Simulation summary

Compound, Symmetry, Method, Calculated band gap [eV], measured
Zn₂VO₄ (zinc vanadium oxide), No. 74, r²SCAN, 0.72, -
Ge1 In2 Te1, No. 122, G0W0 with spin-orbit coupling, 0.28, -
BiGa2S4, P4/nnc, r²SCANh, 3.39, -
CuZnScTe₃ (copper zinc scandium telluride), No. 12, r²SCAN, 0.53, -
Sr2Al6O11, Pnnm, PBE0, 6.70, -
AgZn₂F₅ (silver zinc fluoride), No. 63, r²SCAN0, 4.58, -
Lu3InN2, P63/mmc, HSE, 0.00, -
Sr₄BiO₇ (strontium bismuth oxide), No. 4, r²SCAN, 1.15, -
Mg₂HfO₄ (magnesium hafnium oxide), No. 12, HSE, 5.49, -
BaYCuSe₃ (barium yttrium copper selenide), No. 63, HSE, 1.84, -
ordered Cd₀.₂Zn₀.₈O, No. 119, HSE, 1.89, -
ordered Mg₀.₅Cd₀.₅Se, No. 33, HSEsol, 2.54, -
Cd1 Mg2 Se2 Te1, No. 36, HSE, 2.77, -
Ca4Al2Si2O11, C2, r²SCAN+rVV10, 5.54, -
columbite nickel niobate, -, r²SCAN+U, 3.16, band gap 2.2 eV (columbite-type orthorhombic)
ordered CdSe₀.₇₅S₀.₂₅, No. 121, r²SCAN+rVV10, 1.11, -
As2 Hg1 O6, No. 162, DD-r²SCANH with spin-orbit coupling, 3.38, -
In3GaN4, Cm, G0W0 with spin-orbit coupling, 0.83, -
BaBe₃O₄ (barium beryllium oxide), No. 190, r²SCAN, 4.80, -
scheelite LuLF, -, r²SCAN0, 11.39, "band gap 10.4 eV (scheelite, single crystal)"
SiS₂ (silicon disulfide), No. 14, DD-r²SCANH, 4.70, -
Ca2 Cl2 O2, No. 12, r²SCAN, 3.49, -
Ca₅Ga₆O₁₄ (calcium gallium oxide), No. 36, DD-RSH-CAM with spin-orbit coupling, 6.81, -
Cd₂ZnSe₃ (cadmium zinc selenide), No. 44, HSE, 1.65, "Cd2ZnSe3 (alloy, P63mc): band gap 1.99 eV (295 K, photoluminescence)"